{"formula": "tetragonal zirconia", "case": "-1% [110] uniaxial strain", "xc": "GW (G0W0@PBE)", "calculated E_gap [eV]": 5.54, "measured": "unstrained ZrO2 (tetragonal, P42/nmc): band gap = 5.8 eV"}
{"formula": "Fe2LuO4", "sg": "C2/m, no. 12", "xc": "r²SCAN", "calculated E_gap [eV]": 0.37, "measured": "Fe2LuO4 (R-3m): band gap = 0.5 eV (optical spectroscopy)"}
{"formula": "GeSi5", "sg": "C2/m, no. 12", "case": "+2% [010] uniaxial strain", "xc": "PBE", "calculated E_gap [eV]": 0.37}
{"formula": "GaAlN2", "sg": "P3m1", "case": "+1.6% biaxial strain in the (0001) plane, other dimensions held", "xc": "HSE06@PBE", "calculated E_gap [eV]": 3.73}